compound & symmetry & system & lab value & functional & remark & result \\
\hline
CdZn4S4Te & Cm & neutral Te-on-S antisite (site 4 of 4), 30-atom cell & - & HSE06@PBE & - & calculated widest band gap in the vicinity of the Fermi level 1.024 eV; calculated energy of the lowest unoccupied state relative to the highest occupied state 1.024 eV \\
hexagonal AlGaIn2O6 & P-6m2 & - & - & revPBE & - & calculated widest band gap in the vicinity of the Fermi level 1.972 eV; calculated energy of the lowest unoccupied state relative to the highest occupied state 1.972 eV \\
SiC & P63mc & under +4.5% of biaxial strain in the (0001) plane & unstrained SiC (4H, P63mc): band gap = 3.27 eV (indirect) & revPBE & - & calculated widest band gap in the vicinity of the Fermi level 1.870 eV; calculated energy of the lowest unoccupied state relative to the highest occupied state 1.870 eV \\
rhombohedral Al2Mg3O6 & R3m & V(Al)^{0} center (6-fold site), 44-atom cell & - & hybrid DFT (HSE06) & - & calculated widest band gap in the vicinity of the Fermi level 3.287 eV; calculated energy of the lowest unoccupied state relative to the highest occupied state 0.000 eV; M_tot per cell 3 μB; largest on-site spin moment 0.457 μB \\
monoclinic Ga2PAs & Cm & - & Ga2PAs (alloy, F-43m): band gap = 2.0 eV (300 K) & rSCAN & - & calculated widest band gap in the vicinity of the Fermi level 1.527 eV; calculated energy of the lowest unoccupied state relative to the highest occupied state 1.527 eV \\
tetragonal ZnNaAs & P4/nmm & - & - & HSE06@PBE & - & calculated widest band gap in the vicinity of the Fermi level 1.205 eV; calculated energy of the lowest unoccupied state relative to the highest occupied state 1.205 eV \\
rhombohedral YAlO3 (yttrium orthoaluminate) & R32 & Zr(Y) center, 1 in 8 & - & DFT (PBEsol) & - & calculated widest band gap in the vicinity of the Fermi level 3.605 eV; calculated energy of the lowest unoccupied state relative to the highest occupied state 0.433 eV \\
AuAlC2N4 & C2/m & neutral Al interstitial, 24-atom cell & - & DFT-LDA & - & calculated widest band gap in the vicinity of the Fermi level 1.197 eV; calculated energy of the lowest unoccupied state relative to the highest occupied state 0.000 eV \\
MoSi2-type Al2Os & - & Cd(Al) center, under -1.6% of biaxial strain in the (001) plane, 1 in 32 & - & DFT (PBE) & - & calculated widest band gap in the vicinity of the Fermi level 0.268 eV; calculated energy of the lowest unoccupied state relative to the highest occupied state 0.000 eV \\
Tl3AsSe2S & Cm & - & - & DFT (r2SCAN) & - & calculated widest band gap in the vicinity of the Fermi level 0.979 eV; calculated energy of the lowest unoccupied state relative to the highest occupied state 0.979 eV \\
ScGe2SbTe5 & P3m1 & neutral Sb vacancy, 36-atom cell & - & DFT (PBE) & - & calculated widest band gap in the vicinity of the Fermi level 0.554 eV; calculated energy of the lowest unoccupied state relative to the highest occupied state 0.000 eV \\
rhombohedral MnS (manganese sulfide) & R-3m & - & - & DFT (PBEsol) & - & calculated widest band gap in the vicinity of the Fermi level 0.324 eV; calculated energy of the lowest unoccupied state relative to the highest occupied state 0.324 eV \\
Al2PAs & Cm & neutral P-on-As antisite, under -3.6% of biaxial strain in the (11-20) plane ({110} on the underlying cubic axes), 36-atom cell & - & HSE06@PBE & - & calculated widest band gap in the vicinity of the Fermi level 1.481 eV; calculated energy of the lowest unoccupied state relative to the highest occupied state 1.481 eV \\
Ga5AlN6 & Cm & O substituting for N (site 3 of 6), 1 in 18 & - & DFT-LDA & - & calculated widest band gap in the vicinity of the Fermi level 2.095 eV; calculated energy of the lowest unoccupied state relative to the highest occupied state 0.000 eV \\
tetragonal Zn2SeS & P-4m2 & P(Se) center, under +2% of biaxial strain in the (001) plane, 1 in 8 & - & DFT (PBEsol) & - & calculated widest band gap in the vicinity of the Fermi level 1.443 eV; calculated energy of the lowest unoccupied state relative to the highest occupied state 0.000 eV \\
coesite (silica) & C2/c & Sn(Si) center (site 2 of 2), 1 in 8 & undoped SiO2 (hexagonal, P3121): band gap = 8.9 eV (direct) & HSE06@PBE & - & calculated widest band gap in the vicinity of the Fermi level 5.649 eV; calculated energy of the lowest unoccupied state relative to the highest occupied state 5.649 eV \\
orthorhombic AlGaPAs & Pmm2 & - & - & DFT (PBEsol) & - & calculated widest band gap in the vicinity of the Fermi level 1.118 eV; calculated energy of the lowest unoccupied state relative to the highest occupied state 1.118 eV \\
tetragonal GeSiO4 & P-421m & - & - & DFT (PBE) & - & calculated widest band gap in the vicinity of the Fermi level 2.896 eV; calculated energy of the lowest unoccupied state relative to the highest occupied state 2.896 eV \\
tetragonal SnGeO4 & P-421m & - & - & DFT (r2SCAN) & - & calculated widest band gap in the vicinity of the Fermi level 1.645 eV; calculated energy of the lowest unoccupied state relative to the highest occupied state 1.645 eV \\
trigonal Mg8S7Se & P3m1 & V(S)^{0} center (site 6 of 7), 48-atom cell & - & DFT (PBEsol) & - & calculated widest band gap in the vicinity of the Fermi level 1.939 eV; calculated energy of the lowest unoccupied state relative to the highest occupied state 1.939 eV \\
trigonal MoWSe2Te2 & P3m1 & Ta(W) center, under +2.25% of biaxial strain in the (0001) plane, 1 in 4 & - & DFT (PBE) & - & calculated widest band gap in the vicinity of the Fermi level 0.436 eV; calculated energy of the lowest unoccupied state relative to the highest occupied state 0.000 eV \\
delafossite copper indium oxide & R-3m & Co(In) center, 1 in 7 & - & hybrid DFT (HSE06) & doubtful & calculated widest band gap in the vicinity of the Fermi level 1.192 eV \\
hexagonal MoWS2Se2 & P-6m2 & - & MoWS2Se2 (alloy, P63/mmc): optical gap = 1.74 eV (nanostructure, UV-Vis absorbance) & r2SCAN+D3(BJ) & - & calculated widest band gap in the vicinity of the Fermi level 0.629 eV; calculated energy of the lowest unoccupied state relative to the highest occupied state 0.629 eV \\
thortveitite-type yttrium disilicate & - & Ti(Y) center, 1 in 8 & - & DFT (PBE) & - & calculated widest band gap in the vicinity of the Fermi level 3.280 eV; calculated energy of the lowest unoccupied state relative to the highest occupied state 0.423 eV \\